First-principles data

Q: What does DFT-PBEsol give for wurtzite CdSe in P6₃mc, No. 186 (-1% biaxial strain in the (0001) plane)?
A: The mean atomic volume is 27.7 Å³ per atom.
When unstrained CdSe (P63mc) is measured, the volume is 28.05 Å³/atom (diffraction).

Task: estimate the DFT-HSE06 result for hexagonal WGe₂ in P6₂22, No. 180.
Answer: mean atomic volume 14.9 Å³ per atom

Q: What does r²SCAN-L give for YNiHgGe2 in I-4m2?
A: The mean atomic volume is 18.8 Å³ per atom.

Task: estimate the DFT-r2SCAN result for LaYCu2S4 in P-3m1.
Answer: mean atomic volume 27.5 Å³ per atom

Q: What does DFT-r2SCAN give for BaSrZrNbO6 in F-43m?
A: The mean atomic volume is 14.0 Å³ per atom.

Q: What does PET-OMat-S (machine-learned potential) give for tetragonal SrRhSi in P4/nmm, No. 129?
A: The mean atomic volume is 24.5 Å³ per atom.

Task: estimate the PET-OMAD-S (machine-learned potential) result for Pd2AlSn3 in Pn-3m.
Answer: mean atomic volume 20.8 Å³ per atom

Task: estimate the MACE-MPA-0 (machine-learned potential) result for trigonal Al₂MoVN₄ in P3m1, No. 156.
Answer: mean atomic volume 9.2 Å³ per atom

Q: What does DFT-HSE06 give for orthorhombic BaSrSnGe in Amm2, No. 38?
A: The mean atomic volume is 34.3 Å³ per atom.

Q: What does DFT-PBEsol give for monoclinic FrAgCu₂Te₂ in C2/m, No. 12?
A: The mean atomic volume is 35.3 Å³ per atom.

Q: What does r²SCAN+rVV10 give for tetragonal ScRh₂Ni in P4/mmm, No. 123?
A: The mean atomic volume is 13.9 Å³ per atom.

Task: estimate the DFT-PBEsol result for tetragonal RbKCdS₂ in I4̄m2, No. 119.
Answer: mean atomic volume 29.6 Å³ per atom